formula & space group & system & functional & result & measured \\
\hline
Mg3HgSTe3 & Pmm2 & +0.5% [100] uniaxial strain & DFT (PBE) & hole mass (harmonic mean over directions) 0.328 m_e & - \\
WS2 & P6_3/mmc & (0001) biaxial strain, ε = -3% & GFN1-xTB (tight binding) & energy relative to the unstrained cell 24.48 meV/atom; mean in-plane stress, positive in tension -8.032 GPa & - \\
NaMnBi & P4/nmm & (110) biaxial strain, ε = -0.75% & DFT-LDA & net magnetic moment 0.00 μB/atom & - \\
Si6C4SnGe & P1 & +0.5% biaxial strain in the (001) plane & r2SCAN meta-GGA & longest distance from Sn to its first shell of neighbours 2.530 Å; strain normal to the (001) plane -0.319 % & - \\
A-type Nd2O3 & - & - & DFT (PBE) & largest spin moment on one atom 2.975 μB & ordered moment 1.87 μB (trigonal A-type, ceramic, for Nd, 0.28 K, neutron powder diffraction) \\
V2O5 & R-3m & - & PET-OMat-S (machine-learned potential) & lowest optical phonon at the zone centre (negative if imaginary) -46.19 cm⁻¹ & - \\
CoAg & Pm-3m & - & DFT (PBEsol) & formation energy 0.55 eV/atom & - \\
Zr2Nb3C2N3 & R3m & - & r2SCAN meta-GGA & density of states within about 0.2 eV of the Fermi level 0.327 states/eV per atom & - \\
NaCdSb & Pnma & under biaxial strain of +2.4% in the (100) plane, other dimensions fixed & DFT (PBEsol) & energy relative to the unstrained cell 8.448 meV/atom; mean in-plane stress, positive in tension 2.040 GPa & - \\
rock-salt HfN & Fm-3m & - & PW91 & elastic constant C44 116.0 GPa; Poisson's ratio (Hill average) 0.261; longitudinal speed of sound in a polycrystal 5.920 km/s; transverse speed of sound in a polycrystal 3.367 km/s; elastic Debye temperature 491.1 K & C44 150 GPa (295 K, neutron scattering), Poisson's ratio 0.28 (sound velocity), Debye temperature 291 K (NaCl type, 298 K, diffraction, X-ray Debye-Waller factors) \\
hcp Ru & P63/mmc & - & GFN1-xTB (tight binding) & shear modulus (Hill average) 148.5 GPa; Young's modulus (Hill average) 362.7 GPa; elastic constant C11 414.8 GPa; elastic constant C12 113.7 GPa; elastic constant C13 105.5 GPa; elastic constant C33 471.5 GPa & shear modulus 191.1 GPa (single crystal, Hill average of measured single-crystal constants), Young's modulus 414 GPa (annealed), C11 562.6 GPa (hcp, single crystal, 298 K), C12 187.4 GPa (hexagonal, single crystal, 293 K, ultrasonic), C13 168.2 GPa (hcp, single crystal, 298 K, adiabatic), C33 640.5 GPa (hexagonal, single crystal, 293 K, ultrasonic) \\
Ti6CN5 & P2/m & [010], [100] shear strain component = +3.38% & DFT (PBEsol) & mean distance to the nearest neighbour 2.086 Å; shortest distance from Ti to its first shell of neighbours 2.077 Å; longest distance from Ti to its first shell of neighbours 2.150 Å & - \\